Simulation summary

At the DFT (PBEsol) level, TaSi₂C₃ in I4̄m2, No. 119 shows a mean atomic volume of 11.6 Å³ per atom.
At the SCAN level, rocksalt ScN (uniaxially strained by +1.5% along [111]) shows a mean atomic volume of 11.5 Å³ per atom. Experiment gives unstrained ScN (Fm-3m) a volume of 11.39 Å³/atom (diffraction).
At the optB88-vdW level, Sr₂Ni₂Si₅Ge in Amm2, No. 38 shows a mean atomic volume of 17.9 Å³ per atom.
According to MACE-MPA-0 (machine-learned potential), CrCu₃Se₄ in P4̄3m, No. 215 has a mean atomic volume of 23.2 Å³ per atom.
At the DFT (PBEsol) level, Cr5Al4Si in P4/mmm shows a mean atomic volume of 13.1 Å³ per atom.
At the BLYP level, BaPtZn₂Ga in I4mm, No. 107 shows a mean atomic volume of 23.9 Å³ per atom.
At the r2SCAN meta-GGA level, GaAl₃P₃Sb in Cm, No. 8 (pressure: 1 GPa) shows a mean atomic volume of 22.2 Å³ per atom.
At the rVV10 level, SbF3 in Cmcm (remark: doubtful: it relaxed to a cell whose proportions differ from the given one's by over 8%) shows a mean atomic volume of 14.2 Å³ per atom. Experiment gives SbF3 (Ama2) a volume of 16.76 Å³/atom (diffraction).
At the DFT (PBEsol) level, Lu₂ZnC in P6₃/mmc, No. 194 shows a mean atomic volume of 18.6 Å³ per atom.
At the r2SCAN meta-GGA level, InAl2GaSb4 in I-4 shows a mean atomic volume of 30.6 Å³ per atom.
At the TM level, Zr4CN in Cmmm (+2% biaxial strain in the (010) plane) shows a mean atomic volume of 17.0 Å³ per atom.
At the HSE06 hybrid DFT level, cubic Laves phase NbCr₂ shows a mean atomic volume of 13.5 Å³ per atom. In the lab, NbCr2 (Fd-3m) shows a volume of 14.13 Å³/atom (diffraction).